* BaMgAuGa2 (Imm2, no. 44): HSE06 computed electronic band gap 0.0 eV
* ZrCoNiIn (F-43m, no. 216): r²SCAN computed electronic band gap 0.0 eV
* YbH2O2Cl (P21/m), (010) surface, 3.5 Å film: SOGGA (remark: 4f levels left out) computed electronic band gap 4.7 eV
* MgNbCo2, film, in (110) orientation,, roughly 11 Å in thickness, outermost Mg sites occupied by Ga: HSEsol computed electronic band gap 0.0 eV
* Ga2AlAsS3 (Cm, no. 8): LC-ωPBE computed electronic band gap 7.1 eV
* RbInPo (Cmcm), (001) surface, 8.3 Å film: GGA-PBEsol computed electronic band gap 0.6 eV
* MgCoGa2 (P21/c, no. 14), (010) face, 3.6 Å slab: GGA-PBEsol computed electronic band gap 0.0 eV
* MoCoGa (F-43m, no. 216), (110) face, 9.8 Å slab: HISS computed electronic band gap 0.0 eV
* AgAl4 (I4/mmm), (101) surface, 11.4 Å film: r²SCAN computed electronic band gap 0.0 eV
* Nb2Sn2Te5SSe2 (Cm): HSE06+D3(BJ) computed electronic band gap 0.0 eV
* Sc3PdGa2, (101) film, about 9 Å thick ({310} on the underlying cubic axes), with Pb for the outermost Ga: GGA-PBEsol computed electronic band gap 0.0 eV
* Mg2Ni3In (P63/mmc, no. 194), (10-10) face, 8.8 Å slab: HSE12s computed electronic band gap 0.0 eV
* Ag2In (Pnma), (001) surface, 13.2 Å film: HSE06 computed electronic band gap 0.0 eV
* GdB2 (P6/mmm, no. 191), (11-20) face, 4.9 Å slab: GGA-PBEsol computed electronic band gap 0.0 eV
* Pt2PdIn4 (R-3m), (10-11) surface, 3.6 Å film: HISS computed electronic band gap 0.0 eV
* TiVSn (I4/mmm): HSE12s computed electronic band gap 0.0 eV
* FrNa2AsS4 (I-42m, no. 121), (100) face, 7.2 Å slab: HSE06 computed electronic band gap 3.4 eV
* Co4Cu3PtNi6 (P1, no. 1): GGA-PBEsol computed electronic band gap 0.0 eV
* GeZrSSe3 (P1, no. 1): rev-vdW-DF2 computed electronic band gap 0.0 eV
* GaAl4P4As (Cm, no. 8), (010) face, 7.8 Å slab: HSE06 computed electronic band gap 2.0 eV
* W4Mo4Cr (Fmmm, no. 69), (010) face, 4.7 Å slab: GGA-PBEsol computed electronic band gap 0.0 eV
* Fe3Ni7 (C2/m, no. 12): GGA-PBEsol computed electronic band gap 0.0 eV
* LaC8 (P6/mmm, no. 191), (10-10) face, 8.6 Å slab: GGA-PBEsol computed electronic band gap 0.0 eV
* ZrNb2Mo2 (Cmcm, no. 63), (001) face, 9.3 Å slab: HSE06 computed electronic band gap 0.0 eV
* SrSnF6 (Fm-3m): HISS+SOC computed electronic band gap 9.3 eV
* Au8Al (I4/mmm), (101) surface, 3.6 Å film: GGA-PBEsol computed electronic band gap 0.0 eV
* NbRu3Co2Al4 (P4mm), (110) surface, 4.2 Å film: r²SCAN computed electronic band gap 0.0 eV
* Ba2Sr7, film, in (10-11) orientation,, approximately 10 Å thick, {811} in cubic notation, with calcium replacing the outermost strontium: HISS computed electronic band gap 0.0 eV
* A15 Ti3Ir (Pm-3n): AM05 computed electronic band gap 0.0 eV; vs lab value: band gap 0 eV (a metal, no gap)
* Al2Se2S3 (C2/m, no. 12): r2SCAN+D3(BJ) computed electronic band gap 1.5 eV
* TaNb3Sn2O12 (P1, no. 1): HSE06 computed electronic band gap 2.7 eV
* BaIr2GaSn (P4/nmm, no. 129), (100) face, 4.4 Å slab: HSE06 computed electronic band gap 0.0 eV